compound  space group  case  functional  remark  result  measured
Cd3SnSe4  #121  uniaxial strain ε = -1% along [100]  DFT (r2SCAN)  -  mean atomic volume 31 Å^3/atom  -
Al4ZrSiO10  #38  -  MACE-MPA-0+D3(BJ) (machine-learned potential)  -  shear modulus (VRH average) 79.54 GPa; isotropic Young's modulus in the Voigt–Reuss–Hill (VRH) scheme 209.5 GPa; highest zone-center phonon frequency of the computed cell 920.4 1/cm; ν_H 0.317; v_L (polycrystal) 8.736 km s⁻¹; shear sound speed (polycrystalline) 4.520 km s⁻¹  -
TiNi2Al9  #2  -  DFT (LDA)  doubtful: the cell and its end members may not have kept one structure  E_mix (ref. NiAl3 and TiAl3, both C2/m) 61.08 meV/atom  -
niobium arsenide  #109  +1% biaxial strain parallel to (110)  DFT (r2SCAN)  -  lattice parameter along the a axis 3.467 Å; cell length c 11.90 Å; volumetric mass density 7.794 g cm⁻³; nearest-neighbor distance averaged over all atoms 2.626 Å; distance from arsenic to the closest atom in its first coordination shell 2.626 Å; maximum first-shell As–neighbour separation r_max 2.657 Å  unstrained NbAs (I41md): a = 3.452, c = 11.68 Å (diffraction); unstrained NbAs (tetragonal, I41md): density 7.93 g/cm³
LaAu2GeSi  #107  -  hybrid DFT (HSE06)  -  calculated energy gap 0.0 eV  -
B3As2Sb  #119  +2% biaxial strain in (001), no Poisson relaxation  PET-OMAD-S (machine-learned potential)  -  strain energy E_s 10.14 meV/atom; ⟨σ_∥⟩ (tension positive) 5.204 GPa  -
In2AlGaAs2Sb2  Pm  -1.5% biaxial strain in the (001) plane  DFT (r2SCAN)  -  lattice parameter along the a axis 6.023 Å; cell length b 4.257 Å; cell length c 8.756 Å; volumetric mass density 5.323 g cm⁻³; nearest-neighbor distance averaged over all atoms 2.564 Å; distance from indium to the closest atom in its first coordination shell 2.625 Å  -
ZrTiSi4  C2/m  -  DFT (PBEsol)  -  mean atomic volume 15 Å^3/atom  -
FrCsRhF5  #47  -  hybrid DFT (HSE06)  -  bulk modulus B_0 24 GPa  -
KRhSe2  #160  +1.5% biaxial strain parallel to (0001)  HSE12  -  lowest optical phonon frequency at Γ (imaginary shown as negative) 97.04 1/cm  -
CsKRb2Te2  #164  -  DFT (PBEsol)  -  elastic tensor component C13 5.58 GPa; elastic tensor component C33 16.87 GPa; elastic tensor component C44 8.14 GPa; ν_H 0.310; v_L (polycrystal) 2.339 km s⁻¹; shear sound speed (polycrystalline) 1.227 km s⁻¹  -
HgI  I4/mmm  -  PBEsol+D3(BJ)-ATM  without LO-TO splitting  highest phonon wavenumber at q = 0 (without LO–TO splitting) 204 1/cm  highest zone-centre phonon 194 cm⁻¹ (Raman and infrared spectroscopy)